Crystal  Space group  System  expt.  Method  Remark  Result
CuHfGe (001)  I4/mmm  6.7 Å thick layer  -  revPBE  -  density of states N(E) averaged over approximately E_F ± 0.2 eV 0.347 states/eV per atom
Ga₂In₂SSe₃  P3m1  mercury-for-gallium substitution (HgGa) (next to 1 Ga and 3 Se), 1 out of 8  -  PBE+D3(BJ)  doubtful: the moment doesn't fit the electron count, so bands are partly filled on this k-mesh  total spin magnetic moment of the cell 0.556 μB; largest local spin magnetic moment μ_spin 0.038 μB
MoWTe₄  Pmma  freestanding sheet, 3L  -  HSE  -  calculated VBM–CBM gap 1.31 eV
C15 LaPt2  Fd-3m  -  -  GGA-PBEsol  -  density of states N(E) averaged over approximately E_F ± 0.4 eV 0.492 states/eV per atom
antifluorite Na2Se  Fm-3m  -  volume 26.31 Å³/atom (diffraction)  revPBE  -  average volume per atom 27.9 Å3/atom
Al₃Ga₃As₂P₄  Cm  -  -  GGA-PBEsol  doubtful  conduction-band effective mass 0.35 m_e
TiNbAl6  P4/mmm  Zn substituting for Al (next to 8 Al and 4 Nb), 1 in 24  -  MACE-MPA-0 (machine-learned potential)  -  substitutional energy 0.62 eV
ZrHfCa₂S₆  R3  -  -  GGA-PBE  -  bulk modulus 67 GPa
Sn2Pt2S3Se5  -  sheet  -  HSE03  doubtful  electron affinity χ 4.39 eV
NiSi₂ (110)  Fm3̄m  7.6 Å thick layer  -  MACE-MPA-0 (machine-learned potential)  -  γ_surf 1.16 J/m²
Cu2AlGaO4  P-3m1  (11-20) surface, 5.9 Å film  -  r²SCAN+D3(BJ)-ATM  -  ionization energy 4.79 eV
VTaTiSi₆  P2  -  -  RPBE  -  density of states N(E) averaged over approximately E_F ± 0.4 eV 0.318 states/eV per atom
Sc₂Ge₂Se₂S₃  P3m1  -  -  SCAN  doubtful: it includes the strain energy of another functional's geometry  formation energy per atom -1.17 eV per atom
PtIn2  Fm-3m  (111) surface, 11.2 Å film  -  SevenNet-0 (machine-learned potential)  -  γ_surf 0.52 J/m²
cubic TiSrO₃  Pm3̄m  magnesium-for-strontium substitution (MgSr), 1 out of 8  undoped TiSrO3 (Pm-3m): band gap 3.2 eV (powder, photoelectrochemical photocurrent spectrum)  BLYP  -  calculated widest band gap in the vicinity of the Fermi level 1.921 eV; calculated energy separation between the highest filled and lowest empty states 1.921 eV
BiLi₃ (0001)  P6₃/mmc  12.7 Å thick layer  BiLi3 (Fm-3m): ionisation energy 3.6 eV (photoemissive threshold)  GGA-PBEsol  -  ionization energy 3.01 eV
TaZrC₂  P4/mmm  -  -  MACE-MPA-0 (machine-learned potential)  -  formation energy per atom -0.78 eV per atom
chalcopyrite InLiTe₂  I4̄2d  -  -  CHGNet 0.3.0 (machine-learned potential)  -  elastic stiffness constant C44 2.37 GPa; Poisson's ratio (Hill) 0.472; aggregate compressional wave velocity V_P 2.718 km s⁻¹; aggregate shear-wave velocity V_S 0.625 km s⁻¹; Θ_D (elastic) 65.70 K
cubic AlN (110)  F4̄3m  12.4 Å thick layer  bulk AlN (zincblende, F-43m): band gap 5.34 eV  r²SCAN  -  calculated VBM–CBM gap 3.24 eV
InSe  -  tin-for-indium substitution (SnIn) in a sheet, 1 out of 16  -  GGA-PBEsol  -  work function Φ 4.41 eV
GaInN₂ (112̄0)  R3m  8.5 Å thick layer  In0.5Ga0.5N (alloy, wurtzite, P63mc): band gap 1.75 eV (film, 295 K, optical absorption)  HSE06@PBE  -  calculated E_g^dir 1.446 eV
zinc blende GaSb (110)  -  4.4 Å thick layer  electron affinity 4.06 eV (single crystal, (110) face, photoelectric threshold minus gap)  GGA-PBE  -  electron affinity χ 3.90 eV
In₂SeS  P3̄m1  freestanding sheet, 2L  -  MACE-MPA-0+D3(BJ) (machine-learned potential)  -  cleavage energy E_cl 0.28 J/m²
GeSi₃O₈  C2  neutral oxygen vacancy (VO) (site 4 of 4), pure-element reservoirs, 24-atom supercell  -  SevenNet-l3i5 (machine-learned potential)  -  formation energy E_f 5.13 eV
AgTaS3  Cmcm  -  -  r²SCAN  -  density of states N(E) averaged over approximately E_F ± 0.2 eV 0.020 states/eV per atom
marcasite-type CuSe₂ (100)  -  5.1 Å thick layer  -  r²SCAN  -  work function Φ 5.27 eV
Sb₂S₃  P3̄m1  freestanding sheet, 2L  bulk Sb2S3 (orthorhombic stibnite, Pnma): band gap 1.7 eV (single crystal, optical absorption)  revPBE  -  calculated VBM–CBM gap 0.59 eV
S  P3₁21  neutral interstitial fluorine atom (Fᵢ), 24-site supercell  -  GGA-PBEsol  -  displacement d_max of the most displaced host atom 1.136 Å
PbGeSi14  P-42m  -  -  r²SCAN  -  calculated energy separation between the highest filled and lowest empty states 0.191 eV
cubic CdTe (110)  -  4.7 Å thick layer  -  PET-OMAD-S (machine-learned potential)  -  γ_surf 0.22 J/m²
AlBN₂  Pmc2₁  -  -  GGA-PBEsol  -  calculated VBM–CBM gap 3.88 eV
MoVN₂  P3m1  -  -  PET-OMat-S (machine-learned potential)  -  Voigt–Reuss–Hill shear modulus 229.8 GPa; Hill-averaged Young's modulus 563.6 GPa; elastic stiffness constant C11 606.8 GPa; elastic stiffness constant C12 190.8 GPa; elastic stiffness constant C13 183.2 GPa; elastic stiffness constant C33 779.2 GPa